Compound	Space group	Functional	Remark	Result	experiment
cubic LiF (100)/rhombohedral Ba₃As₂O₈ (011̄5) heterojunction	-	r²SCAN+rVV10 with HSE06 band edges	-	valence-band edge of LiF above that of Ba₃As₂O₈ -2.19 eV; conduction-band edge of LiF above that of Ba₃As₂O₈ 3.39 eV	-
tetragonal HfSiS (001) deposited on tetragonal ZnGeAs₂ (100)	-	r²SCAN+rVV10 with HSE06 band edges	this method failed a lab check: a barrier's change between two metals on one substrate	n-type Schottky barrier 0.753 eV; p-type Schottky barrier 0.269 eV	-
a-Al₀.₅Ti₀.₅O₁.₅N₀.₁₇/GaN interface	-	r2SCAN	a learned potential made the glass	insulator mass density ρ 3.19 g/cc; insulator ε∞ 3.92	-
tetragonal In (110) deposited on rhombohedral B₆O (011̄2)	-	r²SCAN+rVV10 with HSE06 band edges	this method failed a lab check: a barrier's change between two metals on one substrate	n-type Schottky barrier 1.25 eV; p-type Schottky barrier 1.55 eV	-
P-1 HfZrO4(001) [baddeleyite (001)] on P-43m Cu3NbS4(110)	-	r²SCAN+rVV10 with HSE06 band edges	-	valence-band edge of HfZrO₄ above that of Cu₃NbS₄ -2.12 eV; conduction-band edge of HfZrO₄ above that of Cu₃NbS₄ 0.674 eV	-
Fm-3m Pt(111) on Pm-3m BaZrO3(110), fit 3	-	r²SCAN+rVV10 with HSE06 band edges	this method failed a lab check: a barrier's change between two metals on one substrate	n-type Schottky barrier 1.96 eV; p-type Schottky barrier 2.71 eV	-
hexagonal YSi₂ (101̄0) grown on cubic SrTiO₃ (100), lattice match 4	-	r²SCAN+rVV10	this method failed a lab check: work of separation	ideal work of separation (W_sep) 1.07 J/m²	-
cubic Pb (100) grown on cubic ZnS (110), lattice match 2	-	r²SCAN+rVV10	this method failed a lab check: work of separation	ideal work of separation (W_sep) 0.363 J/m²	-
hexagonal AuSn (101̄0) grown on cubic NaCl (100)	-	r²SCAN+rVV10	this method failed a lab check: work of separation	ideal work of separation (W_sep) 0.222 J/m²	-
trigonal La₂O₃ (0001)/cubic ThO₂ (111) heterojunction	-	r²SCAN+rVV10 with HSE06 band edges	-	valence-band edge of La₂O₃ above that of ThO₂ -0.163 eV; conduction-band edge of La₂O₃ above that of ThO₂ -0.920 eV	-
monoclinic ordered In₀.₈Ga₀.₂N	P2₁, monoclinic	r2SCAN	-	electron effective mass in the lightest direction 0.05 m_0; electron effective mass in the heaviest direction 0.05 m_0; energy of the next band above the CBM at the same k-point, relative to the CBM 2.47 eV; minimum energy separation to the next conduction band for states near the CBM 2.31 eV; energy of the lowest opposite-spin conduction state above the conduction band minimum 0.00 eV; hole effective mass in the lightest direction 1.52 m_0	-
cubic KZnF₃ (100)/tetragonal BaHfN₂ (001) heterojunction, lattice match 2	-	r²SCAN+rVV10 with HSE06 band edges	-	valence-band edge of KZnF₃ above that of BaHfN₂ -3.76 eV; conduction-band edge of KZnF₃ above that of BaHfN₂ 0.474 eV	-
Hf3Ti3BeGe2	P-62m	r2SCAN	-	B0 138 GPa	-
cubic Co₂FeAl (111) deposited on rhombohedral Al₂O₃ (0001)	-	r²SCAN+rVV10 with HSE06 band edges	this method failed a lab check: a barrier's change between two metals on one substrate	n-type Schottky barrier 4.46 eV; p-type Schottky barrier 3.74 eV	-
cubic NaF (100) grown on cubic Rb₂PbCl₆ (100)	-	r²SCAN+rVV10	-	ideal work of separation (W_sep) 0.154 J/m²; shortest interatomic distance across the interface 2.85 angstrom; interface dipole -0.186 eV	-
tetragonal Cr₅B₃ (101) grown on tetragonal ZnP₂ (001)	-	r²SCAN+rVV10	-	shortest interatomic distance across the interface 2.13 angstrom; interface dipole 0.324 eV	-
CaPdO3	Pnma	r2SCAN	-	enthalpy of formation -1.65 eV atom⁻¹	-
orthorhombic TaVCr	Cmcm, orthorhombic	PBEsol	-	enthalpy of formation -0.15 eV atom⁻¹	-
hexagonal MoS₂ (0001)/tetragonal MgF₂ (100) heterojunction, lattice match 2	-	r²SCAN+rVV10 with HSE06 band edges	-	valence-band edge of MoS₂ above that of MgF₂ 5.94 eV; conduction-band edge of MoS₂ above that of MgF₂ -2.25 eV	-
rock-salt TiC	Fm-3m	r2SCAN	-	volume per atom 10.1 Å³/atom	volume 10.13 Å³/atom (diffraction)
tetragonal Ba₂Nb₅O₉ (001) grown on cubic C (111), lattice match 2	-	r²SCAN+rVV10	-	shortest interatomic distance across the interface 2.27 angstrom	-
hexagonal Tm (101̄1) deposited on cubic CaO (100)	-	r²SCAN+rVV10 with HSE06 band edges	this method failed a lab check: a barrier's change between two metals on one substrate; 4f levels left out	n-type Schottky barrier 0.358 eV; p-type Schottky barrier 4.95 eV	-
Nb₂CS MAX phase	-	LDA	-	net spin moment 0.00 μB/atom	-
hexagonal TaB₂ (0001) grown on 4H SiC (0001)B, lattice match 2	-	r²SCAN+rVV10	-	shortest interatomic distance across the interface 2.35 angstrom; interface dipole -0.292 eV	-
orthorhombic Sc₂Ti₂V₃Mo₅B₈C₄	Amm2, orthorhombic	PBEsol	-	volume per atom 10.2 Å³/atom	-
Fd-3m Si(110) on Pmc21 AlGaN2(100) [wurtzite (11-20)]	-	r²SCAN+rVV10 with HSE06 band edges	-	valence-band edge of Si above that of AlGaN₂ 2.17 eV; conduction-band edge of Si above that of AlGaN₂ -1.10 eV	-
I-42d CuAlTe2(001) on F-43m CuI(100), fit 2	-	r²SCAN+rVV10 with HSE06 band edges	-	valence-band edge of CuAlTe₂ above that of CuI 0.00540 eV; conduction-band edge of CuAlTe₂ above that of CuI -0.439 eV	-
Ta on amorphous Al2O3	-	r²SCAN with HSE06 band edges	a learned potential made the glass; doubtful	p-type Schottky barrier 4.56 eV	-
Ir(001) on SnO2(110) (rutile structure)	-	r²SCAN+rVV10 with HSE06 band edges	-	n-type Schottky barrier 0.0392 eV	-
trigonal Pr₂O₂S (0001) grown on orthorhombic PbBr₂ (100), lattice match 3	-	r²SCAN+rVV10	-	ideal work of separation (W_sep) 0.333 J/m²; shortest interatomic distance across the interface 2.20 angstrom; interface dipole -0.678 eV	-
zincblende ZnS	-	HSE06	-	calculated Eg 3.38 eV	band gap 3.7 eV (295 K, optical transmission)
R-3m Ba2NF(10-14) on F-43m BAs(110)	-	r²SCAN+rVV10 with HSE06 band edges	-	valence-band edge of Ba₂NF above that of BAs 0.283 eV; conduction-band edge of Ba₂NF above that of BAs 0.367 eV	-